MgGeN2 in R-3m, rhombohedral, +3% biaxial strain in the (10-10) plane by mBJ → calculated band gap 3.3 eV; vs expt.: MgGeN2 (Pna21): band gap = 4.28 eV (film, optical transmittance)